Formula & Symmetry & Case & Method & Remark & Result & observed \\
\hline
NaMnO$_{4}$ (sodium permanganate) & Cmcm & - & PBE & - & net spin moment 0.00 μB per atom & - \\
Li$_{3}$Y$_{2}$P$_{3}$ & R$\bar{3}$m & - & HSE06 with spin-orbit coupling & - & theoretical band gap 0.24 eV & - \\
TlZnF$_{3}$ & Pm$\bar{3}$m & - & PBE & - & net spin moment 0.00 μB per atom & - \\
LiPO$_{3}$ (lithium metaphosphate) & Pbcm & orbitals: Li O P & r²SCAN+D4 & - & theoretical smallest direct bandgap minus fundamental bandgap of an isolated layer 0.04 eV; depth of the highest occupied state below the vacuum level in an isolated layer 8.29 eV; vacuum potential step across an isolated monolayer 0.00 eV; theoretical band gap increase from bulk to freestanding monolayer 0.30 eV; areal magnetization of an isolated monolayer 0 μB per nm² & - \\
α-manganese sulfate & - & start: r²SCAN & spin-polarised G0W0@r²SCAN & - & energy separation from the CBM up to the lowest empty d state in one-shot GW on r2SCAN 0.47 eV & - \\
Gd2Hf5B10C3 & Cmmm & - & r2SCAN & - & mass density 10.20 g/cm³; signed distance to the hull of all other phases (positive above) 116 meV per atom; cohesive energy 7.03 eV atom⁻¹; electronic DOS g(E$_{F}$) 0.28 per eV per atom & - \\
V$_{2}$RuBeP$_{2}$ & P$\bar{4}$m2 & - & r²SCAN+rVV10 & - & net spin moment 0.00 μB per atom & - \\
P$_{8}$Cl & C2/m & - & r²SCAN+rVV10 & - & bulk modulus K 30 GPa & - \\
CsBiF$_{4}$ & P$\bar{3}$m1 & - & HSE06 & - & volume 20.1 Å³/atom & - \\
LiSrI$_{3}$ & P3m1 & - & r²SCAN+rVV10 & - & mass density 3.92 g/cm³; signed distance to the hull of all other phases (positive above) 47 meV per atom; cohesive energy 3.25 eV atom⁻¹ & - \\
SrAgBi$_{2}$ & I4/mmm & - & r²SCAN+rVV10 & - & volume 28.9 Å³/atom & - \\
Au$_{4}$I$_{3}$Cl & Cmm2 & - & r²SCAN+rVV10 & - & min ω$_{opt}$(Γ) 19 1/cm; highest phonon frequency at Γ with the non-analytical term correction 301 1/cm & - \\
LiReF$_{8}$ & P4/nnc & - & r2SCAN & - & net spin moment 0.00 μB per atom & - \\
Ag$_{4}$IrO$_{4}$ & I4/m & - & r2SCAN & - & mass density 9.27 g/cm³; signed distance to the hull of all other phases (positive above) 121 meV per atom; cohesive energy 3.62 eV atom⁻¹ & - \\
K$_{2}$Ni$_{4}$P$_{3}$ & Amm2 & - & r²SCAN+rVV10 & - & mass density 3.88 g/cm³; cohesive energy 3.97 eV atom⁻¹; electronic DOS g(E$_{F}$) 0.44 per eV per atom & - \\
CrMnSi$_{2}$P$_{4}$ & Pc & - & r2SCAN & - & mass density 3.03 g/cm³; signed distance to the hull of all other phases (positive above) 114 meV per atom; cohesive energy 3.97 eV atom⁻¹; electronic DOS g(E$_{F}$) 0.14 per eV per atom & - \\
Cs$_{2}$CuBeF$_{6}$ & R$\bar{3}$m & - & r2SCAN & the magnetic order is undecided & largest atomic magnetic moment 0.74 μB; volume magnetization μ$_{0M}$ 0.00 T; energy by which FM order is favored over the best competing order 0.0 meV per magnetic atom & - \\
PbGeF$_{6}$ & R$\bar{3}$ & - & r2SCAN & - & theoretical band gap 6.23 eV & - \\
Sr2CuWO6 & I4/m & - & r²SCAN+U & - & theoretical band gap 1.21 eV & - \\
Ni$_{2}$ZnAl & P4/mmm & - & r2SCAN & - & mass density 7.47 g/cm³; cohesive energy 4.06 eV atom⁻¹; electronic DOS g(E$_{F}$) 0.46 per eV per atom & - \\
FeTeSe & Pmn2$_{1}$ & - & r2SCAN & - & mass density 7.72 g/cm³; signed distance to the hull of all other phases (positive above) 116 meV per atom; cohesive energy 3.31 eV atom⁻¹ & - \\
SeBrCl$_{3}$ & I$\bar{4}$3m & - & r²SCAN+D4 & - & volume 29.8 Å³/atom & - \\
Li$_{3}$Fe$_{5}$S$_{8}$ & P$\bar{4}$ & transition: Curie & r²SCAN linear response, Monte Carlo & - & T$_{C}$ from linear-response J$_{ij}$ 784 K & - \\
Na$_{3}$MnNbO$_{5}$ & P$\bar{1}$ & - & r²SCAN+U & - & mass density 4.22 g/cm³; signed distance to the hull of all other phases (positive above) 26 meV per atom & - \\
MnWF$_{5}$ & I$\bar{4}$ & - & r²SCAN with spin-orbit coupling in second variation & - & orbital contribution μ$_{L}$ to the moment of the most magnetic atom in r²SCAN 0.004 μB & - \\
NaZr2Zn6 & P6/mmm & - & r2SCAN & - & mass density 5.97 g/cm³; signed distance to the hull of all other phases (positive above) 53 meV per atom; cohesive energy 2.59 eV atom⁻¹; electronic DOS g(E$_{F}$) 0.65 per eV per atom & - \\
L12 FePt$_{3}$ & - & - & r2SCAN & - & largest atomic magnetic moment 3.61 μB; volume magnetization μ$_{0M}$ 0.00 T; Fermi-level spin polarization magnitude 0.0 %; energy by which FM order is favored over the best competing order -36 meV per magnetic atom & ordered moment = 3.3 μB (for Fe); Fe0.25Pt0.75 (alloy, Fm-3m): saturation moment per atom = 0.94 μB (4.2 K, magnetization) \\
Mg$_{2}$Ir$_{2}$Sn & P4/mbm & - & r2SCAN & - & volume 17.1 Å³/atom & - \\
Hf5Sn2Te4S8 & C2/m & - & r²SCAN+rVV10 & - & heat of formation -1.31 eV atom⁻¹ & - \\
RbCrF$_{4}$ & P4/mbm & - & r²SCAN+U+rVV10 & - & largest atomic magnetic moment 2.36 μB; volume magnetization μ$_{0M}$ 0.00 T; energy by which FM order is favored over the best competing order -8 meV per magnetic atom & - \\
Sr$_{6}$Sb$_{3}$P & R$\bar{3}$c & - & r²SCAN+rVV10 & - & heat of formation -1.21 eV atom⁻¹ & - \\
Cs$_{2}$CdBr$_{2}$Cl$_{2}$ & I4/mmm & - & r²SCAN+rVV10 & - & net spin moment 0.00 μB per atom & - \\